First-principles data

When K₂Li₂PdO₄ [C2/m] is calculated with r²SCAN, the r2SCAN gap without SOC is 1.26 eV.
We ran r²SCAN on BaZn3Sn4O12 [Im-3] and found that its r2SCAN gap without SOC is 1.87 eV.
We ran r²SCAN on enargite-type Cu₃PSe₄ and found that its r2SCAN gap without SOC is 0.34 eV. Experiment gives it a band gap of 1.4 eV (powder, 295 K, diffuse reflectance).
When diopside (CaMgSi₂O₆) [C2/c] is calculated with r²SCAN, the r2SCAN gap without SOC is 5.96 eV.
We ran r²SCAN on C₁₀H₁₆N₄O₅ [C2/c] and found that its r2SCAN gap without SOC is 3.95 eV.
When Sr₂PaNpO₈ [P2/m] is calculated with r²SCAN, the r2SCAN gap without SOC is 1.23 eV.
We ran r²SCAN on Ca₂ZnBiAs [P2₁/m] and found that its r2SCAN gap without SOC is 0.50 eV.
We ran r²SCAN on C₃₀H₃₂N₂O₂S₂Si₂ [P-1] and found that its r2SCAN gap without SOC is 1.88 eV.